| formula | space group | system | theory | remark | result | experimental value |
|---|---|---|---|---|---|---|
| Y₄P₂Se₃ | P6̄m2 | - | TPSS | - | mean atomic volume 27.0 Å^3/atom | - |
| ordered InTe₀.₅Se₀.₂₅S₀.₂₅ | Pm | sheet, thickness 1 layer | PBEsol+D3(BJ) | doubtful: it includes the strain energy of another functional's geometry | E_f -0.21 eV atom⁻¹ | - |
| rutile GeO₂ | P4₂/mnm | (1 0 0) face, 6.6 Å thick film | PBE0@PBE | - | calculated band gap 4.91 eV | bulk GeO2 (rutile, P42/mnm): band gap = 4.6 eV |
| MgCu₂O₃ | Pmmn | (1 0 0) face, 8.0 Å thick film | DFT-PBEsol | - | ionization potential (IP) 4.56 eV | - |
| ordered Sn₀.₅Ge₀.₅SSe | P2/m | sheet, layer count 3 | r2SCAN+D3(BJ) | - | ionization potential (IP) 6.01 eV | - |
| NbP | I41md | (110) surface, 7.0 Å film | PET-MAD-S 1.6+D3(BJ) (machine-learned potential) | - | surface energy σ 2.63 J/m^2 | - |
| In2AlP2As | Imm2 | - | RPBE | - | calculated band gap 1.00 eV | - |
| ordered Hf₀.₄Zr₀.₄Ti₀.₂N | C2/m | - | DFT-PBEsol | - | electronic DOS in a window of about ±0.4 eV centered on the Fermi energy 0.359 states/eV per atom | - |
| ordered AlAs₀.₅Sb₀.₅ | P3m1 | - | GLLB-SC | - | calculated lowest direct bandgap 1.088 eV | - |
| Pd₃P₂S₈ | P3̄m1 | sheet, layer count 2 | HSE06@PBE | - | calculated band gap 2.75 eV | Pd3P2S8 (P-3m1): optical gap = 2.57 eV (nanostructure, 2 layers, UV-Vis absorption onset) |
| ordered Si₂.₅Ge₀.₅N₄ | Pm | neutral Si-site vacancy (site 2 of 5), 28-atom supercell, elemental reference states | DFT-PBEsol | doubtful: the cell isn't fully relaxed | defect formation energy 11.86 eV | - |
| NbMoW | P3̄m1 | - | DFT-PBE | - | electronic DOS in a window of about ±0.4 eV centered on the Fermi energy 0.542 states/eV per atom; formation energy referenced to the P3̄m1 phases of NbMo₂ and NbW₂ -1.340 meV atom⁻¹ | - |
| TiNbCu4 | Amm2 | (110) surface, 7.7 Å film | DFT-r2SCAN | doubtful: it includes the strain energy of another functional's geometry | surface energy σ 2.08 J/m^2 | - |
| Ag₂PdSn | P2₁/m | (0 1 0) face, 9.4 Å thick film | DFT-PBEsol | - | surface energy σ 0.94 J/m^2 | - |
| ordered W₀.₅Mo₀.₅Si₂ | Cmmm | - | DFT-PBE | - | lowest ω_opt(Γ) (< 0 if imaginary) 173.2 cm⁻¹ | - |
| Li₄PCl | R3̄m | - | DFT-PBEsol | - | cell parameter a 4.206 angstrom; lattice parameter c 21.16 angstrom; volumetric mass density 1.447 g/cc; average nearest-neighbor distance 2.445 angstrom; shortest interatomic contact 2.348 angstrom | - |
| ordered AlP₀.₂As₀.₈ | Imm2 | (1 0 0) face, 6.0 Å thick film | DFT (LDA) | - | ionization potential (IP) 5.56 eV | - |
| TiReGe | P31m | neutral Ge-site vacancy (6-fold site), supercell of 27 atoms | rSCAN | - | electronic DOS in a window of about ±0.4 eV centered on the Fermi energy 0.542 states/eV per atom | - |
| α-Ta | - | - | vdW-DF-cx | - | electronic DOS in a window of about ±0.4 eV centered on the Fermi energy 1.287 states/eV per atom | - |
| Th₈Cd₃Cu | P422 | - | SevenNet-0 (machine-learned potential) | - | K0 72 GPa | - |
| BeZn2S3 | P3m1 | (11-20) surface, 5.5 Å film | DFT-r2SCAN | - | calculated band gap 2.89 eV | - |
| SrZrBi₂ | R3̄m | - | PET-OMat-S (machine-learned potential) | without LO-TO splitting | highest-frequency Γ mode without LO–TO splitting 147 cm⁻¹ | - |
| IrAgTe₄ | P2₁/c | (0 1 0) face, 13.2 Å thick film | DFT (LDA) | doubtful: it includes the strain energy of another functional's geometry | surface energy σ 0.71 J/m^2 | - |
| ordered Ta₀.₅Nb₀.₅P | Pmm2 | - | DFT-PBEsol | - | mean atomic volume 15.5 Å^3/atom | - |